DFT results

Hg$_3$AsSe$_4$I (space group P6$_3$mc), 2D slab, 1L by DFT (LDA) → calculated band gap 1.7 eV [lab value: bulk Hg3AsSe4I (P63mc): band gap = 2.13 eV (optical absorption)]
LiMgPdSn-type CoFeRuSi, (110) facet, 8.0-Å-thick slab by DFT (LDA) → mean NN distance 2.391 Å, slab thickness between the outermost nuclei 6.134 Å, minimum interatomic distance 2.322 Å
Sr2AuC, (001) film, about 10 Å thick by DFT (PBEsol) → average DOS within approximately ±0.2 eV of the Fermi level 0.968 states/eV per atom
FeGaO$_3$ (space group R32), Cd$_{\mathrm{Ga}}$ defect, sublattice concentration 1/8 by DFT (PBE) (remark: not the ground state) → total magnetic moment per cell 31 μB, largest local magnetic moment (spin contribution) 3.919 μB